DFT results

ordered Si$_{0.5}$Sn$_{0.5}$ (P6$_3$/mmc); LDA; E$_f$: 0.3 eV/atom
carbon (Cmcm); r2SCAN+D3(BJ)-ATM (remark: doubtful: it includes the strain energy of another functional's geometry); energy relative to the diamond cubic phase: 266.0 meV/atom
ordered Sc$_{0.5}$In$_{0.5}$N (R-3m), -1.5% [0001] uniaxial strain; PBEsol; strain energy per atom: 2.659 meV/atom; uniaxial stress (tension positive): -4.738 GPa
Ag$_6$SiMoO$_8$ (R3), (10-10) in-plane biaxial strain of +2.25%, no out-of-plane cell relaxation; PET-OMat-S (machine-learned potential); strain energy per atom: 5.620 meV/atom; average in-plane stress (tensile positive): 2.359 GPa
PbCo$_4$Fe$_2$Si (R-3m); LDA (remark: doubtful: it includes the strain energy of another functional's geometry); E$_f$: 0.0 eV/atom
Mn$_3$Ge (Pm-3m); PBE; E$_f$: 0.0 eV/atom
H$_{12}$CuGeN$_2$O$_6$ (P-1); SevenNet-0+D3(BJ) (machine-learned potential) (remark: doubtful: it relaxed to a cell whose proportions differ from the given one's by over 8%); frequency of the lowest Γ-point optical mode (negative values denote imaginary frequencies): 100.8 cm^-1
ordered Cd$_{0.5}$Hg$_{0.5}$Cu$_2$SiSe$_4$ (Pm); PET-OMat-S+D3(BJ) (machine-learned potential); isotropic shear modulus μ (Hill approximation): 22.15 GPa; polycrystalline Young's modulus (Hill): 59.87 GPa
In$_2$GaAsBi$_2$ (P3m1), at 2 gigapascals; PET-OMAD-S (machine-learned potential); volume: 31 Å³/atom
ordered Ga$_{0.25}$In$_{0.75}$N (Pmm2); rVV10 (remark: doubtful); electronic DOS in a window of about ±0.2 eV centered on the Fermi energy: 0.015 states/eV per atom
magnesium germanium nitride (P3m1); PET-OMAD-S (machine-learned potential); isotropic shear modulus μ (Hill approximation): 65.03 GPa; polycrystalline Young's modulus (Hill): 168.3 GPa; elastic tensor component C$_{11}$: 235.3 GPa; elastic tensor component C$_{12}$: 109.6 GPa; elastic tensor component C$_{13}$: 57.18 GPa; elastic tensor component C$_{33}$: 307.3 GPa
ZrTa3Si2 (Pmc21), +1.5% biaxial strain in the (001) plane; PET-MAD-S 1.6 (machine-learned potential); strain energy per atom: 7.038 meV/atom; average in-plane stress (tensile positive): 4.327 GPa
In2NSb (P3m1); LDA (remark: doubtful); ⟨v$_F$⟩: 4.769 10⁵ m/s
Co$_6$HfGe$_4$Si$_2$ (P-6m2); vdW-DF-cx; electronic DOS in a window of about ±0.4 eV centered on the Fermi energy: 0.698 states/eV per atom
MnP-type NiSi (Pnma), -0.8% biaxial strain in the (010) plane; r2SCAN; theoretical energy gap: 0.0 eV; vs measured: unstrained NiSi (Pnma): band gap 0 eV (a metal, no gap)
CuBaSeF (P4/nmm); LDA; theoretical smallest direct gap: 1.285 eV; vs measured: band gap 3.0 eV (optical measurement)
PdPtFe$_6$ (P4/mmm); PET-OMat-S (machine-learned potential); E$_f$: 0.0 eV/atom
Ca2Cu6P5 (I4/mmm), -2% biaxial strain in the (001) plane; PET-OMat-S (machine-learned potential); strain energy per atom: 5.381 meV/atom; average in-plane stress (tensile positive): -2.940 GPa
GeSi6C7 (R3m), -0.5% uniaxial strain along [11-20]; PET-OMAD-S (machine-learned potential); strain energy per atom: 0.372 meV/atom; uniaxial stress (tension positive): -2.204 GPa
Cd$_2$MgSeTe$_2$ (P3m1); PBEsol (remark: without LO-TO splitting); highest Γ-point phonon frequency: 246 cm^-1
InGa3Al2P2As4 (P1), -1% uniaxial strain along [100]; HSE06@PBE; theoretical energy gap: 1.8 eV
Rb$_2$Mg$_2$SbBi (P4mm), -2% [001] uniaxial strain; PBE; lattice parameter a: 4.986 Å; unit-cell parameter c: 8.562 Å; theoretical density: 4.293 g/cm3; mean NN distance: 3.244 Å; shortest Sb nearest-neighbour distance: 2.969 Å; longest Sb–neighbour distance in the first coordination sphere: 2.969 Å
hematite (ferric oxide); PBE (remark: doubtful: the run may have ended in a false, metastable or unconverged electronic or spin state); CBM effective mass: 2.97 m_e
B1 lead telluride; PBEsol; theoretical smallest direct gap: 0.713 eV; vs measured: smallest direct gap 0.32 eV (rocksalt, 300 K, direct)